DFT results

TiW5Ta (Fmm2, orthorhombic)
functional: PBEsol
bulk modulus B: 268 GPa

Ga5N3As2 (R3m, rhombohedral)
functional: PET-OMat-S (machine-learned potential)
ΔHf: -0.13 eV/atom

Sc2MgO (R-3m, rhombohedral)
functional: HSE06
bulk modulus B: 82 GPa

VNO2F6 (Cmmm, orthorhombic), at 1 GPa
functional: HSE06+D3
calculated lowest direct band-gap energy E_dir: 5.116 eV

Sn2TiS6 (R-3, rhombohedral)
functional: LDA
mean density of states in a window of roughly ±0.2 eV centred on EF: 0.163 states/eV per atom

Cd5Zn3Se6Te2 (R3m)
functional: CAM-B3LYP
calculated band gap Eg: 2.95 eV

Bi2Te3-type In2Te3
functional: r²SCAN+D4
mean density of states in a window of roughly ±0.2 eV centred on EF: 0.225 states/eV per atom

CaZnOTe (P63mc)
functional: PBEsol
Debye temperature from elastic wave velocities: 279.4 K

Ni2MgSrSi2 (P-3m1, trigonal)
functional: HSE12
mean density of states in a window of roughly ±0.2 eV centred on EF: 0.257 states/eV per atom

Ag4CaP2 (Cmmm, orthorhombic)
functional: PBEsol
optical reflectivity at a wavelength of 589 nm: 47.94 %
index of refraction at 589 nm: 2.744
Im(ñ) at 589 nm: 2.658
index of refraction at 193 nm: 1.346
Im(ñ) at 193 nm: 1.577

Li2NaCs2Br5 (P-1, triclinic)
functional: PBEsol
ΔHf: -1.75 eV/atom

Zn4Mg3Si2 (P-62m, hexagonal)
functional: OFR2
calculated band gap Eg: 0.00 eV

Pd2PtCd2S8 (C2/m)
functional: r2SCAN
ΔHf: -0.37 eV/atom

AgSbH6 (P4/mmm, tetragonal), P4/mmm chemical order, 33% hetero-pairs
functional: PBEsol
V/N: 13.1 Å³ per atom

wolframite-type WFeO4, (001)-plane biaxial strain: +2.25%, cell clamped out of plane
functional: r2SCAN
mean density of states in a window of roughly ±0.4 eV centred on EF: 0.386 states/eV per atom
near-EF spin polarization: -99.40 %
highest spin magnetic moment among all atomic sites: 3.702 μ_B
E(ε) − E(0): 10.99 meV/atom
half-trace of the in-plane stress tensor (compression negative): 7.280 GPa
measured: unstrained WFeO4 (P2/c): ordered moment 4.75 μB (for Fe, 30 K, neutron powder diffraction)

Mn2Hg2SeTe3 (P3m1, trigonal)
functional: r2SCAN
V/N: 32.4 Å³ per atom

GaAlCu3NiHf2 (P3m1, trigonal), at 2.5 GPa
functional: r2SCAN
V/N: 14.4 Å³ per atom

TiHfAsP (P63mc, hexagonal)
functional: PBEsol
bulk modulus B: 142 GPa

C6H9FO4 (P212121), at 6 GPa
functional: evGW@r²SCAN
calculated lowest direct band-gap energy E_dir: 8.458 eV

antifluorite Rb2O, at 1.5 GPa
functional: evGW@r²SCAN
calculated lowest direct band-gap energy E_dir: 4.530 eV

AlTi3Mn2S8 (R-3m, rhombohedral)
functional: HISS
remark: doubtful
calculated band gap Eg: 2.16 eV

Ag2K2Rb2AsP (P1, triclinic), P1 chemical order, 67% hetero-pairs
functional: MACE-MPA-0 (machine-learned potential)
bulk modulus B: 20 GPa

BiGaZn2O6 (R3, rhombohedral)
functional: PBEsol
elastic tensor component C33: 234.3 GPa
elastic tensor component C44: 58.89 GPa
Poisson's ratio νH in the Hill approximation: 0.328
polycrystalline longitudinal sound velocity: 5.872 km/s
transverse elastic wave velocity in the polycrystal: 2.969 km/s
Debye temperature from elastic wave velocities: 444.1 K

Pd2Pt7AuAg (Cm), +0.5% biaxial strain in the (010) plane
functional: r2SCAN
mean density of states in a window of roughly ±0.4 eV centred on EF: 1.227 states/eV per atom
E(ε) − E(0): 0.299 meV/atom
half-trace of the in-plane stress tensor (compression negative): 0.552 GPa

post-aragonite CaCO3, at 8 GPa
functional: LDA
remark: doubtful
CBM effective mass: 1.75 m0

FeScC2 (P4/nmm, tetragonal)
functional: PBEsol
elastic tensor component C13: 128.2 GPa
elastic tensor component C33: 399.2 GPa
elastic tensor component C44: 66.33 GPa
highest spin magnetic moment among all atomic sites: 0.816 μ_B
Poisson's ratio νH in the Hill approximation: 0.301
polycrystalline longitudinal sound velocity: 8.065 km/s

CuPS3 (P42/mnm, tetragonal)
functional: GAM
remark: doubtful: the result may have an error that comes from the set-up or the analysis
CBM effective mass: 2.12 m0

Ga5NPAs3 (P1, triclinic), Cm chemical order, 42% hetero-pairs
functional: OFR2
calculated band gap Eg: 0.00 eV

B2PAs (I-42d, tetragonal)
functional: GFN1-xTB (tight binding)
Debye temperature from elastic wave velocities: 788.0 K

Pd7Fe2 (Fmmm, orthorhombic), (100)-layered antiferromagnetic order
functional: PBEsol
V/N: 14.0 Å³ per atom

brownmillerite In2Ba2O5, under biaxial strain of -0.5% in the (001) plane
functional: HSE06
calculated band gap Eg: 2.22 eV
measured: In2Ba2O5 (Ima2): optical gap 2.94 eV (at an unstated temperature, by diffuse reflectance spectroscopy, on a polycrystal)

Sb5BP6 (C2/m, monoclinic), same cell size and shape as In5BP6
functional: PBEsol
average nearest-neighbor distance ⟨dNN⟩: 2.439 angstrom
first-shell ⟨d⟩ at the Sb site: 2.745 angstrom